Simulation summary

crystal  space group  case  measured  method  remark  result
Zn-doped GaAs (10^18.94 cm⁻³) grown at 600 °C with an anion share of 0.55  -  -  -  HSE (33% exact exchange) defect energies in mass action  -  log10 of the p-type carrier density in 1/cm³ 18.94; common logarithm of the compensating charge per cubic centimetre 13.45; supersaturation in energy terms -0.215 eV
Ba3LaBi2  No. 63  -  -  GGA-PBE  -  density 6.24 g/cm3; cohesive energy 3.26 eV atom⁻¹; electronic density of states at the Fermi level N(E_F) 0.83 per eV per atom
LaPdGe  No. 62  (3 0 1)-oriented surface  -  r²SCAN  -  surface energy γ 0.90 J m⁻²
barium imide  No. 72  (1 0 0)-oriented surface  -  r²SCAN+rVV10  -  E_vac − E_VBM 2.13 eV
K2Mg2Te3  No. 119  -  -  r²SCAN+rVV10  -  density 3.51 g/cm3; energy relative to the most stable decomposition products 69 meV per atom; cohesive energy 2.96 eV atom⁻¹
Cs3ScAs2  No. 72  -  -  r²SCAN+rVV10  -  net magnetic moment μ 0.00 μB/atom
Re3As7  No. 229  -  formation enthalpy = -0.0989 eV/atom (298 K)  r²SCAN  -  formation enthalpy -0.08 eV atom⁻¹
ThRu3Si2  No. 191  compare: mixture  -  PBEsol against the same mixture  -  ΔE vs. competing-phase mixture (PBEsol) 47 meV per atom
Pb3BrF5  No. 6  -  -  r²SCAN  -  calculated band-gap energy 3.92 eV
ilmenite-type NaNbO3  R-3  -  -  r²SCAN+rVV10  -  net magnetic moment μ 0.00 μB/atom
F–Si(O)(O)–O–Si–Cl dimers  -  -  -  r²SCAN ΔSCF with a full core hole  -  right-atom Si 2p core level shift 1.74 eV
La3Ni4Si4  No. 139  -  -  r²SCAN  -  formation enthalpy -0.74 eV atom⁻¹
BaY2O4  Pnma  -  -  r²SCAN  -  density 5.77 g/cm3; energy relative to the most stable decomposition products -29 meV per atom; cohesive energy 6.68 eV atom⁻¹
Pt3Ir/Ru/Ir(111) at +2% strain, 50 °C  -  -  -  VASP (RPBE)  -  centre of gravity of the d band -2.50 eV; minimum energy change for swapping with a second-layer atom 0.23 eV; CO adsorption energy E_ads -1.63 eV; CO–metal stretching vibration frequency in the atop geometry 490 1/cm; ν_C–O (on-top CO) 2045 1/cm
SrNbO2N  Ima2  (310) surface  -  r²SCAN+rVV10  -  E_vac − E_CBM (semilocal DFT) 3.53 eV; semilocal ionisation potential IP = E_vac − E_V 5.32 eV
Ca2SmIr2  No. 12  (0 0 1)-oriented surface  -  RPBE  -  RPBE E_ads(N2, molecular) -0.84 eV
Y2NiIr  No. 225  (1 1 0)-oriented surface, no spin  -  r²SCAN  -  surface energy γ 1.29 J m⁻²
mercury thiogallate  No. 82  -  smallest direct gap = 2.84 eV (thiogallate, 300 K, optical), density = 5 g/cm³ (defect chalcopyrite)  HSE06+D3  -  calculated direct band gap 2.78 eV; density 5.10 g/cm3; energy relative to the most stable decomposition products -36 meV per atom
Si doped with 1.5×10¹⁴ cm⁻³ B under +0.5% strain  -  -  -  VASP (PBEsol)  -  binding energy (BE) 33.9 meV; root mean square (RMS) radius 3.08 nm; freeze-out temp. 53.5 K
LaPd  No. 221  -  LaPd (Cmcm): formation enthalpy = -150 kJ/mol (298 K, high temperature calorimetry)  GGA-PBE  -  formation enthalpy -0.74 eV atom⁻¹
germanium grown at 900 °C under a hydrogen partial pressure of 10^−6 bar with boron and tin concentrations of 10^19.92 and 10^20 cm⁻³ respectively  -  -  -  VASP (PBEsol)  in holes, at the solubility limit  common logarithm of the doping limit per cubic centimetre 19.73
monoclinic lanthanum tantalate  No. 14  -  -  r²SCAN  -  formation enthalpy -3.52 eV atom⁻¹
Ca2MgO2Br2  No. 139  -  -  r²SCAN  -  formation enthalpy -2.69 eV atom⁻¹
Na-doped SnS (10^19.95 cm⁻³) grown at 500 °C with an anion share of 0.98  -  -  -  Ours   (r²SCAN)  -  log10 of the p-type carrier density in 1/cm³ 20.14; acceptor energy level 0.00141 eV; common logarithm of the compensating charge per cubic centimetre 14.09; supersaturation in energy terms -0.186 eV
barium bromate  No. 15  -  formation enthalpy = -752.7 kJ/mol (compiled standard thermochemical table)  r²SCAN  -  formation enthalpy -0.75 eV atom⁻¹
Ti2Be2C3  No. 166  -  -  r²SCAN  -  calculated band-gap energy 0.00 eV
germanium difluoride  No. 19  (1 0 1)-oriented surface  -  r²SCAN+rVV10  -  surface energy γ 0.21 J m⁻²
AcRh2Ge2  No. 139  -  -  r²SCAN  -  density 9.70 g/cm3; cohesive energy 5.34 eV atom⁻¹; electronic density of states at the Fermi level N(E_F) 0.463 per eV per atom
ErFe2Si2  No. 139  -  -  r²SCAN  -  atomic volume 15.3 Å3/atom
Ruddlesden-Popper Sr2HfO4  -  (0 0 1)-oriented surface  -  r²SCAN  -  surface energy γ 0.94 J m⁻²
0.8 µm GaP film with a doping density of 1 × 10^15 cm^-3  -  -  -  VASP (PBE)  an upper limit  log10 of the tunneling current density at breakdown -20 A/cm²
Ta2N3  P-4m2  compare: mixture  -  BEEF-vdW against the same mixture  -  ΔE vs. competing-phase mixture (BEEF-vdW) 45 meV per atom